First-principles data

Within DFT-PBE, the (11-20) face of ordered In0.5Ga0.5As (space group No. 156) (4.1 Å thick layer) is found to have an electron affinity χ of 3.7 eV.
Experimentally, CaSe (Fm-3m) has an electron affinity of 2.32 eV (temperature dependence of conductivity and thermionic emission). Within PBE+D3, the (001) face of rock-salt CaSe (space group No. 225) (11.8 Å thick layer) is found to have an electron affinity χ of 2.5 eV.
Within optB88-vdW, a neutral Te vacancy (site 4 of 6) in a sheet of Bi3SbTe6 (20-atom cell) is found to have an electron affinity χ of 4.6 eV.
In experiments on In2O3 (Ia-3), the electron affinity is 4.5 eV. The (0001) surface of corundum-type In2O3 (space group R-3c) (9.8 Å film) was studied in PBE+D3(BJ), where its electron affinity χ equals 5.2 eV.